DFT results

With vdW-DF-cx, we obtain for MgLaPd2Ge2 [P-3m1] an electronic density of states near the Fermi level (within about 0.2 eV) of 0.547 states/eV per atom.
Calculations on ScCu4In [F-43m] with WC yield an electronic density of states near the Fermi level (within about 0.2 eV) of 0.114 states/eV per atom.
Calculations on BiCuO4 [Cmmm] (+1% biaxial strain in the (001) plane, other dimensions held) with HISS (remark: doubtful: it relaxed to a cell whose proportions differ from the given one's by over 8%) yield an electronic density of states near the Fermi level (within about 0.2 eV) of 0.156 states/eV per atom, an energy relative to the unstrained structure of 2.958 meV/atom and an average of the two in-plane principal stresses (tension taken as positive) of 4.142 GPa.
Calculations on α-ThSi2-type lanthanum digermanide with PBEsol yield an electronic density of states near the Fermi level (within about 0.2 eV) of 0.391 states/eV per atom.
With HSE06, we obtain for MgScPtAu [F-43m] an electronic density of states near the Fermi level (within about 0.2 eV) of 0.409 states/eV per atom and a ⟨vF⟩ of 9.319 10⁵ m/s.
Calculations on Ag2CdGeS2Te2 [Fmm2] with PBEsol yield an electronic density of states near the Fermi level (within about 0.2 eV) of 0.074 states/eV per atom.
With MN15-L, we obtain for Ti2TaMo3 [Cmm2] an electronic density of states near the Fermi level (within about 0.2 eV) of 1.141 states/eV per atom.
Calculations on Y4Ga2Al [R-3m] (on the lattice of Ca4Ga2Al) with r2SCAN yield an electronic density of states near the Fermi level (within about 0.2 eV) of 0.893 states/eV per atom.
With optB86b-vdW, we obtain for LaY4Ag [P4/mmm] an electronic density of states near the Fermi level (within about 0.2 eV) of 1.589 states/eV per atom.
With LDA, we obtain for ordered Ta2CSi0.5Ge0.5 [P-6m2] an electronic density of states near the Fermi level (within about 0.2 eV) of 0.316 states/eV per atom.
Calculations on V2SiMoC4 [P3m1] with BLYP yield an electronic density of states near the Fermi level (within about 0.2 eV) of 0.561 states/eV per atom.
With HISS, we obtain for HfPd2Si [P63/mmc] an electronic density of states near the Fermi level (within about 0.2 eV) of 0.469 states/eV per atom.
With r2SCAN+rVV10, we obtain for YSc2GaC [P4/mmm] an electronic density of states near the Fermi level (within about 0.2 eV) of 0.148 states/eV per atom.
With r2SCAN, we obtain for Mg2PdAg [Fm-3m] an electronic density of states near the Fermi level (within about 0.2 eV) of 0.315 states/eV per atom, a ⟨vF⟩ of 11.38 10⁵ m/s, a Voigt–Reuss–Hill shear modulus of 33.08 GPa, a modulus of elasticity (Hill average) of 88.10 GPa, a C11 of 107.2 GPa and a C12 of 77.16 GPa.
Calculations on B2 PdIn with LDA yield an electronic density of states near the Fermi level (within about 0.2 eV) of 0.345 states/eV per atom and a ⟨vF⟩ of 10.06 10⁵ m/s.
Calculations on Mn2AlGe [I4mm] (+2% uniaxial strain along [110], other dimensions held) with optPBE-vdW (remark: doubtful: the average over energy may be far from the value at the Fermi level itself, and can even change the other way) yield an electronic density of states near the Fermi level (within about 0.2 eV) of 0.721 states/eV per atom.
With GAM, we obtain for TiAlO3 [R-3] (-0.5% biaxial strain in the (0001) plane) an electronic density of states near the Fermi level (within about 0.2 eV) of 0.420 states/eV per atom, a degree of spin polarisation around EF of 100 % and a maximum spin magnetic moment on a single atom of 0.887 μB.
Calculations on Pb2GeSi2 [R-3m] (on the lattice of Sn2GeSi2) with r2SCAN (remark: doubtful: a control may not isolate what it is meant to, or may not be quite as described) yield an electronic density of states near the Fermi level (within about 0.2 eV) of 0.224 states/eV per atom.
With r2SCAN, we obtain for VRh [Cmmm] an electronic density of states near the Fermi level (within about 0.2 eV) of 0.585 states/eV per atom and a ⟨vF⟩ of 3.155 10⁵ m/s.
Calculations on CdRh2Sn [Fm-3m] with HSE06 yield an electronic density of states near the Fermi level (within about 0.2 eV) of 0.480 states/eV per atom and a ⟨vF⟩ of 4.809 10⁵ m/s.
Calculations on YNi2B2C [I4/mmm] (+2.4% biaxial strain in the (100) plane) with r2SCAN yield an electronic density of states near the Fermi level (within about 0.2 eV) of 0.516 states/eV per atom, an isotropically averaged Drude plasma energy of 4.568 eV, an orientationally averaged ρλ figure of merit of 10.47 10⁻¹⁶ Ω m², an energy relative to the unstrained structure of 10.07 meV/atom and an average of the two in-plane principal stresses (tension taken as positive) of 6.241 GPa. In experiments on unstrained YNi2B2C (I4/mmm), the plasma energy is 4.25 eV (reflectance and EELS).
With HSE06, we obtain for RuTiAl [I4mm] (+4.5% shear strain between [110] and [001]) an electronic density of states near the Fermi level (within about 0.2 eV) of 0.170 states/eV per atom, a degree of spin polarisation around EF of 94.04 % and a maximum spin magnetic moment on a single atom of 0.682 μB.
With PBEsol, we obtain for SrGaSi [I4_1md] an electronic density of states near the Fermi level (within about 0.2 eV) of 0.417 states/eV per atom, a Voigt–Reuss–Hill shear modulus of 42.72 GPa, a modulus of elasticity (Hill average) of 102.3 GPa, a C11 of 90.53 GPa, a C12 of 36.11 GPa and a C13 of 28.61 GPa.
Calculations on W5Cu [Cmmm] (on the lattice of W5Ag) with PBEsol yield an electronic density of states near the Fermi level (within about 0.2 eV) of 0.848 states/eV per atom, an isotropically averaged Drude plasma energy of 4.295 eV and an orientationally averaged ρλ figure of merit of 11.87 10⁻¹⁶ Ω m².